SiC<sub>7</sub> [No. 111], boron at the silicon position (B<sub>Si</sub>), under -1% of biaxial strain in the (001) plane, 1 in 4
functional: PBE
theoretical widest DOS gap near the Fermi level E<sub>F</sub>: 2.692 eV
theoretical energy of the lowest unoccupied state relative to the highest occupied state: 0.000 eV

GeSi<sub>2</sub>N<sub>4</sub> [No. 6], carbon at the nitrogen position (C<sub>N</sub>) (site 3 of 8), 1 in 16
functional: PBE
theoretical widest DOS gap near the Fermi level E<sub>F</sub>: 2.647 eV
theoretical energy of the lowest unoccupied state relative to the highest occupied state: 0.766 eV

Na6MgO4 [P63mc]
functional: HSE06
theoretical widest DOS gap near the Fermi level E<sub>F</sub>: 3.523 eV
theoretical energy of the lowest unoccupied state relative to the highest occupied state: 3.523 eV

In16O23N [P1]
functional: r2SCANh+D4
theoretical widest DOS gap near the Fermi level E<sub>F</sub>: 1.946 eV
theoretical energy of the lowest unoccupied state relative to the highest occupied state: 1.946 eV
maximum atom-resolved spin moment: 0.693 μB

1T-HfS<sub>2</sub>, phosphorus at the sulfur position (P<sub>S</sub>), 1 in 18
functional: optB86b-vdW
theoretical widest DOS gap near the Fermi level E<sub>F</sub>: 0.499 eV
theoretical energy of the lowest unoccupied state relative to the highest occupied state: 0.000 eV
experiment: undoped HfS2 (1T, CdI2-type, P-3m1): band gap = 1.99 eV (300 K, optical absorption)

Mg2SnSiN4 [I-4]
functional: HSE06
theoretical widest DOS gap near the Fermi level E<sub>F</sub>: 3.429 eV
theoretical energy of the lowest unoccupied state relative to the highest occupied state: 3.429 eV

ordered Mg<sub>0.25</sub>Cd<sub>0.75</sub>S [No. 38], neutral sulfur vacancy defect (Vac<sub>S</sub>) (next to 4 Cd), 32-atom cell
functional: HSE06@PBE
theoretical widest DOS gap near the Fermi level E<sub>F</sub>: 2.030 eV
theoretical energy of the lowest unoccupied state relative to the highest occupied state: 2.030 eV

HfO<sub>2</sub> [No. 61], neutral hafnium vacancy defect (Vac<sub>Hf</sub>), 24-atom cell
functional: PBE
theoretical widest DOS gap near the Fermi level E<sub>F</sub>: 3.597 eV
theoretical energy of the lowest unoccupied state relative to the highest occupied state: 0.212 eV
experiment: undoped HfO2 (phase not stated): band gap = 5.8 eV (approximate value)